DFT results

Na5Nd4Cu(BO3)6 (Cm)
functional: r2SCAN
energy of formation: -2.77 eV per atom

V2Tc2CoSi (No. 164)
functional: r2SCAN
energy of formation: -0.48 eV per atom

Cu3Ga2IrO6 (No. 12)
functional: r²SCAN+U
energy of formation: -1.28 eV per atom

Zn2TeSe (R3m)
functional: r²SCAN+rVV10
energy of formation: -0.65 eV per atom

Ca2SnTe3 (No. 71)
functional: r²SCAN+rVV10
energy of formation: -1.35 eV per atom

Sr4MgTe5 (No. 79)
functional: r2SCAN
energy of formation: -1.79 eV per atom

Ni12Zn3GaN3 (No. 166)
functional: r2SCAN
energy of formation: -0.18 eV per atom

Fe12Al4C3 (No. 229)
functional: r2SCAN
energy of formation: -0.02 eV per atom

Sr2Bi (No. 129)
functional: r2SCAN
energy of formation: -0.91 eV per atom

LiSr8Co14RuO32 (No. 6)
functional: r²SCAN+U
energy of formation: -1.78 eV per atom

LiPt5Cu3 (P-3m1)
functional: PBEsol
energy of formation: -0.23 eV per atom

Fe12CN2 (No. 149)
functional: r2SCAN
energy of formation: 0.05 eV per atom

PbThO4 (No. 14)
functional: HSE06+D3
energy of formation: -2.38 eV per atom

ilmenite nickel(II) titanate
functional: r²SCAN+U
energy of formation: -2.48 eV per atom
expt.: formation enthalpy -1202 kJ/mol (298 K, Kubaschewski's thermochemical tables)

Ni26IrPt4AuGe30BAs (No. 6)
functional: r2SCAN
energy of formation: -0.26 eV per atom

SiC (silicon carbide) (No. 136)
functional: r2SCAN
energy of formation: -0.22 eV per atom
expt.: SiC (F-43m): formation enthalpy -73.1 kJ/mol (give or take 0.033, at 298 K)

Y2Hf3Te2 (No. 139)
functional: r2SCAN
energy of formation: -0.81 eV per atom

Cr9S14 (No. 175)
functional: r2SCAN
energy of formation: -0.95 eV per atom

Ta2Pd3 (No. 47)
functional: r2SCAN
energy of formation: -0.41 eV per atom

La2VReSb2O12 (P21/m)
functional: r2SCAN
energy of formation: -2.42 eV per atom

Sr2Pd (No. 166)
functional: r²SCAN+rVV10
energy of formation: -0.38 eV per atom

scheelite-type calcium molybdate
functional: r²SCAN+U
energy of formation: -2.66 eV per atom
expt.: formation enthalpy -1546 kJ/mol (tetragonal, 298 K)

MnFeCo4Si2 (No. 123)
functional: r2SCAN
energy of formation: -0.47 eV per atom

LaIrIn (No. 62)
functional: r2SCAN
energy of formation: -0.78 eV per atom

ZnMo2O4 (No. 12)
functional: r²SCAN+U
energy of formation: -1.69 eV per atom

KCoO2 (No. 194)
functional: r²SCAN+U
energy of formation: -1.36 eV per atom

HAsO3 (metaarsenic acid) (No. 15)
functional: r²SCAN+D4
energy of formation: -1.18 eV per atom

NaCaPt6Cu2B2 (No. 191)
functional: r2SCAN
energy of formation: -0.56 eV per atom

Ba2SrBi6Ta6O27 (No. 71)
functional: r2SCAN
energy of formation: -2.56 eV per atom

Li2LuYO4 (No. 119)
functional: PBE0
energy of formation: -3.03 eV per atom

HfTe8 (P-31m)
functional: r²SCAN+rVV10
energy of formation: -0.26 eV per atom

Ag2PtS3 (No. 12)
functional: r²SCAN+rVV10
energy of formation: -0.20 eV per atom